Calculated properties

Zn2Si2Bi3Sb in C2 by PBEsol → mean distance between the bismuth site and the 4 closest atoms 2.695 Å
tetragonal AlIrTcTa in P42/mmc by PET-MAD-S 1.6 (machine-learned potential) → V/N 14.8 A^3/atom
monoclinic C4H8N2O3 in P21, at 3 GPa by rVV10 → V/N 7.2 A^3/atom [experimental value: C4H8N2O3 (P21) at ambient pressure: volume 8.03 Å³/atom (90 K, diffraction)]
trigonal Co3CrSb4 in P-3m1, spiral order, spins rotating in 120° steps by LDA → density of electronic states g(E) within roughly 0.4 eV on either side of the Fermi level 0.797 states/eV per atom, max. atomic spin moment ms 2.349 Bohr magnetons, energy relative to the ferromagnetically initialized state 122.6 meV per Cr atom
CrFe2S4 in P-1 by PBEsol (remark: doubtful) → density of electronic states g(E) within roughly 0.4 eV on either side of the Fermi level 0.823 states/eV per atom, max. atomic spin moment ms 0.853 Bohr magnetons
CaMnO2 in P4/mmm, on the lattice of CaFeO2 by PBEsol → power reflection coefficient at 589 nm 27.93 %, n(589 nm) 1.543, imaginary part of the refractive index at 589 nm 1.448, n(193 nm) 1.721, imaginary part of the refractive index at 193 nm 1.060
tetragonal WCu2MgN4 in I-42m, under uniaxial strain of -3% in the [100] direction by BLYP → density of electronic states g(E) within roughly 0.2 eV on either side of the Fermi level 0.633 states/eV per atom
orthorhombic Mo6Ta5Nb in Immm by r²SCAN → density 13.09 g/cm³, average nearest-neighbor distance 2.782 Å, a 4.547 Å, unit cell dimension b 6.429 Å, lattice parameter c 13.66 Å, mean distance between the tantalum site and the 8 closest atoms 2.786 Å